cubic IrPTe(001) [No. 198], slab thickness = 12.0 Å; SG4; ionisation energy 4.82 eV
monoclinic Ca4PBr5(010) [No. 12], slab thickness = 4.2 Å; r2SCAN+SOC; ionisation energy 4.86 eV
BaAgSF [P4/nmm], (100) surface, 16.8 Å film; BEEF-vdW; ionisation energy 4.27 eV
InTaO4 [Cmmm], (100) surface, 6.8 Å film; HSE06; ionisation energy 8.45 eV
BSe, nanosheet; HSE06; ionisation energy 6.16 eV
cubic Rb2ReCl6(111) [No. 225], slab thickness = 17.2 Å; HSE06 (remark: not the ground state); ionisation energy 6.53 eV
orthorhombic MgH2OCl2(001) [No. 62], slab thickness = 16.9 Å; HSE06; ionisation energy 6.56 eV
monoclinic Pt3TeS2Se3 [No. 8], nanosheet, 2-layer slab; HSE06+D3(BJ) (remark: doubtful); ionisation energy 5.14 eV
TiO2-II [Pbcn], (110) surface, 10.5 Å film; OFR2; ionisation energy 7.08 eV [expt.: TiO2 (P42/mnm): ionisation energy = 8 eV ((110) face)]
rhombohedral Ca2NH(11-20) [No. 166], slab thickness = 14.1 Å; BEEF-vdW; ionisation energy 3.25 eV
NiS2 [P21/c], sheet, 2 layers; rVV10; ionisation energy 5.21 eV
orthorhombic NiYb(010) [No. 62], slab thickness = 5.8 Å; PBEsol; ionisation energy 3.27 eV
orthorhombic KLiO(001) [No. 64], slab thickness = 12.8 Å; r2SCAN; ionisation energy 4.29 eV
tetragonal AlB2N2P(100) [No. 119], slab thickness = 5.9 Å; r2SCAN+D3(BJ)-ATM (remark: doubtful: the cells may differ in a second way, such as a distortion that only some of them made, so their differences needn't come from the stated change); ionisation energy 4.71 eV
monoclinic BaCuCoF6(100) [No. 5], slab thickness = 5.6 Å; PBEsol; ionisation energy 5.49 eV
α-Mg2C3(100), slab thickness = 7.9 Å; TASK; ionisation energy 4.42 eV
trigonal GaSiO3(10-10) [No. 162], slab thickness = 8.1 Å; PBEsol; ionisation energy 7.43 eV
ZrTi2SnSe8, neutral Ti-site vacancy (V(Ti)) in a sheet, periodic cell with 24 atoms; HSE06; ionisation energy 6.28 eV
monoclinic Ga3TeSeS [No. 8], nanosheet, number of layers: 1; r2SCAN (remark: doubtful); ionisation energy 5.46 eV
rhombohedral CsIBr2(11-20) [No. 166], slab thickness = 6.4 Å; vdW-DF3-opt1; ionisation energy 6.22 eV
monoclinic SrMg2I6 [No. 12], nanosheet, number of layers: 1; LDA; ionisation energy 6.53 eV
monoclinic HfPt4S4Se6 [No. 12], nanosheet, 2-layer slab; HSE06+D3(BJ); ionisation energy 5.86 eV
triclinic CuTa2O6(001) [No. 2], slab thickness = 11.9 Å; HSE06 (remark: not the ground state); ionisation energy 6.56 eV
monoclinic RbPO3(001) [No. 14], slab thickness = 12.0 Å; r2SCAN+D3(BJ)-ATM; ionisation energy 6.45 eV